* BeZnTe2, (010) film, about 8 Å thick ({11-20} on the underlying hexagonal axes): HISS calculated electronic band gap 3.34 eV
* Y3RhPd2InSn2(110) surface (space group Amm2, No. 38), 7.1 Å film: SOGGA calculated electronic band gap 0.00 eV
* BaNbRhO6(11-20) surface (space group P312, No. 149), 10.5 Å film: r2SCAN meta-GGA calculated electronic band gap 0.52 eV
* Y5P4S (space group I4/m), (110) surface, 12.5 Å film: HSE06 hybrid DFT calculated electronic band gap 0.00 eV
* LaSc2Al3 (space group P4/mmm), (110) surface, 9.8 Å film: HSE06 hybrid DFT calculated electronic band gap 0.00 eV
* CuGaSe2 (copper gallium selenide) (space group I-42m, No. 121): r2SCAN meta-GGA calculated electronic band gap 1.45 eV [experimental value: CuGaSe2 (I-42d): band gap = 1.68 eV (bulk)]
* monoclinic HfO2 (space group P21/c): r2SCAN meta-GGA calculated electronic band gap 4.59 eV [experimental value: band gap = 5.8 eV (monoclinic)]
* BiInSe3(100) surface (space group Pnma, No. 62), 4.9 Å film: PBEsol+D3(BJ) calculated electronic band gap 0.66 eV [experimental value: BiInSe3 (alloy, R-3m): band gap = 0.85 eV (film, optical)]
* Ca6PdBi2(10-10) surface (space group P-62m, No. 189), 21.7 Å film: HSE06 hybrid DFT calculated electronic band gap 0.00 eV
* LaMn3Ge2(10-10) surface (space group P6_3/mmc, No. 194), 10.5 Å film: HSE06 hybrid DFT calculated electronic band gap 0.00 eV
* BeZn2Te3, (100) film, about 8 Å thick ({110} on the underlying cubic axes), with S for the outermost Te: HSE06 hybrid DFT calculated electronic band gap 2.37 eV
* CaSn2Bi2(001) surface (space group Cmcm, No. 63), 6.9 Å film: HSE06 hybrid DFT calculated electronic band gap 0.00 eV
* CaCuSn(100) surface (space group P4/nmm, No. 129), 11.1 Å film: DFT (PBEsol) calculated electronic band gap 0.00 eV
* Ga3NPAs(010) surface (space group Imm2, No. 44), 3.7 Å film: HSE06 hybrid DFT calculated electronic band gap 1.41 eV
* ZnWN2(11-20) surface (space group P6_3/mmc, No. 194), 7.2 Å film: DFT (PBEsol) calculated electronic band gap 0.00 eV
* AgPbSeF (space group P4/nmm, No. 129): r2SCAN meta-GGA calculated electronic band gap 1.53 eV
* Au6AgIn3 (space group P21/m): r2SCAN meta-GGA calculated electronic band gap 0.00 eV
* brookite titania(010) surface, 4.6 Å film: r2SCAN meta-GGA calculated electronic band gap 3.78 eV [experimental value: bulk TiO2 (brookite, Pbca): band gap = 3.0 eV]
* SrRuSb2 (space group P4/nmm, No. 129): v2-sregTM calculated electronic band gap 0.00 eV
* YWN3 (space group Cmcm), (001) surface, 6.0 Å film: HSE06 hybrid DFT calculated electronic band gap 3.10 eV
* Ti6Ge2Pt (space group P-62m, No. 189): HSE06 hybrid DFT calculated electronic band gap 0.00 eV
* Pt4AgCu5(101) surface (space group P4/mmm, No. 123), 10.8 Å film: HISS calculated electronic band gap 0.00 eV
* PtAg (space group R-3m, No. 166): HSEsol calculated electronic band gap 0.00 eV
* CaAg2SnGe (space group Cmcm, No. 63): DFT (PBEsol) calculated electronic band gap 0.00 eV
* YAl(001) surface (space group Cmcm, No. 63), 6.6 Å film: DFT-LDA calculated electronic band gap 0.00 eV
* MoReS2Se2 (space group Pm, No. 6), two-dimensional (2D) nanosheet, 1 layer: r2SCAN+D3(BJ) calculated electronic band gap 0.00 eV
* Ni4ZnAl (space group C2/m), (100) surface, 15.3 Å film: HSE06 hybrid DFT calculated electronic band gap 0.00 eV
* V8Au (space group I4/mmm), (101) surface, 5.8 Å film: HSE06 hybrid DFT calculated electronic band gap 0.00 eV
* Ta2InSe2S2(100) surface (space group Imm2, No. 44), 8.5 Å film: r2SCAN meta-GGA calculated electronic band gap 0.00 eV
* MgYHgIn (space group Imm2, No. 44): HSE06 hybrid DFT calculated electronic band gap 0.00 eV
* MoP (molybdenum phosphide) (space group I4_1md, No. 109), (110) surface, 7.9 Å film: HSE06 hybrid DFT calculated electronic band gap 0.00 eV [experimental value: bulk MoP (P-6m2): band gap = 0 eV (a metal, no gap)]
* CaNi2In2(010) surface (space group C2/m, No. 12), 11.9 Å film: DFT-LDA calculated electronic band gap 0.00 eV